DFT results

RPBE gives scheelite-type NaTcO4 a computed bandgap energy of 3.00 eV.
RPBE gives SiSe2 [P3121] (+1% biaxial strain in the (0001) plane, other dimensions held) a computed bandgap energy of 1.76 eV. Experiment gives unstrained SiSe2 (phase not stated) a band gap of 2.4 eV.
r²SCAN+D4+SOC predicts that Ga2NAs [R3m, #160] has a computed bandgap energy of 0.00 eV.
r²SCAN+rVV10 predicts that Ge2SSe [Amm2] has a computed bandgap energy of 0.54 eV. Measurements on Ge2SSe (alloy, Pnma) find a band gap of 1.28 eV (optical absorption).